Computed values

With hybrid DFT (HSE06), we obtain for Sr11MgV24O72 (Pm) a calculated VBM–CBM gap of 4.23 eV. With hybrid DFT (HSE06), we obtain for CdAlAsSe (R3m) a calculated VBM–CBM gap of 1.95 eV. Calculations on Sr3In4O9 (R32) with hybrid DFT (HSE06) yield a calculated VBM–CBM gap of 3.03 eV. Calculations on alpha-strontium metagermanate with hybrid DFT (HSE06) yield a calculated VBM–CBM gap of 5.29 eV. When it is measured, the band gap is 5.2 eV (optical transmission). Calculations on Sn3S4 (P21/c) with G0W0 with spin-orbit coupling yield a calculated VBM–CBM gap of 1.46 eV. Calculations on YInTe3 (R3m) with hybrid DFT (HSE06) yield a calculated VBM–CBM gap of 1.03 eV. Calculations on CaGe2B2O8 (Pnma) with DFT (r2SCAN) yield a calculated VBM–CBM gap of 4.79 eV. With HSE06+D3, we obtain for manganous nitrate (Pa-3) a calculated VBM–CBM gap of 4.52 eV. Calculations on HoCoGa3Ge (I4mm) with r2SCAN+rVV10 (remark: 4f levels left out) yield a calculated VBM–CBM gap of 0.00 eV. Calculations on TmBiO3 (R3c) with hybrid DFT (HSE06) (remark: 4f levels left out) yield a calculated VBM–CBM gap of 4.28 eV. With DFT (r2SCAN), we obtain for Mg8Hg3PtS12 (P1) (no spin) a calculated VBM–CBM gap of 0.95 eV. With hybrid DFT (HSE06), we obtain for BaAs2 (Pc) a calculated VBM–CBM gap of 0.88 eV. With DFT (r2SCAN), we obtain for Y4IrCu3 (Pmm2) a calculated VBM–CBM gap of 0.00 eV. Calculations on trirutile Cr2TeO6 with hybrid DFT (HSE06) yield a calculated VBM–CBM gap of 3.46 eV. Calculations on ordered Cd0.2Zn0.8Te (I-4) (start: r²SCAN) with GW (G₀W₀@r2SCAN) yield a calculated VBM–CBM gap of 2.28 eV. With DFT (r2SCAN), we obtain for Ca2Ir2Cu (C2/c) a calculated VBM–CBM gap of 0.00 eV.